DFT results

| crystal | symmetry | system | theory | remark | calculated E<sub>gap</sub> [eV] | experimental value |
|---|---|---|---|---|---|---|
| cubic perovskite calcium stannate | - | - | HSE06@PBE | - | 3.06 | CaSnO3 (orthorhombic perovskite, Pnma): band gap = 4.4 eV |
| Sn2PbSi | Pmm2 | +2.25% uniaxial strain along [010], other dimensions held | PBEsol | - | 0.00 | - |
| MoGeC<sub>2</sub> | P3m1, trigonal | uniaxially strained by +4.5% along [0001] | PBEsol | - | 0.00 | - |
| 4H-silicon carbide | P6<sub>3</sub>mc, hexagonal | - | GW (G0W0@PBE) | - | 3.07 | band gap = 3.23 eV (4H, indirect) |
| NiPt | R-3m, rhombohedral | keeping the NiFe lattice | WC | - | 0.00 | unstrained Pt0.5Ni0.5 (alloy, disordered fcc, Fm-3m): band gap = 0 eV (a metal, no gap) |
| Cd2SSe | P3m1 | +1.6% biaxial strain in the (10-10) plane | PBE | - | 0.51 | - |
| GeSi3O8 | Cmmm | +3% biaxial strain in the (001) plane | LDA | - | 3.51 | - |
| MgPbZnS<sub>3</sub> | P3m1, trigonal | - | PBEsol | - | 0.62 | - |
| ordered Mg<sub>0.5</sub>Zn<sub>0.5</sub>Ga<sub>2</sub>O<sub>4</sub> | F-43m, cubic | - | PBEsol | - | 2.58 | Mg0.5Zn0.5Ga2O4 (alloy, spinel, Fd-3m): band gap = 4.75 eV (single crystal) |
| GeBi<sub>4</sub>Te<sub>7</sub> | P-3m1, trigonal | ε<sub>biax</sub> = +3% in the (0001) plane | GW (G0W0@PBE) | doubtful: the step to a band edge, which was taken from another method's bands, may not hold here | 0.45 | unstrained GeBi4Te7 (layered, alternating Bi2Te3 quintuple and GeBi2Te4 septuple layers, PbBi4Te7 type, P-3m1): band gap = 0.17 eV (single crystal, 23 K, ARPES) |
| ScInO<sub>3</sub> | R3c, rhombohedral | ε<sub>biax</sub> = -1% in the (10-10) plane | HSEsol | - | 4.39 | - |
| manganite (HMnO<sub>2</sub>) | - | +0.75% [100]/[010] shear strain | PBEsol | doubtful: the k-points may have missed a band edge, or a crossing of bands | 0.66 | - |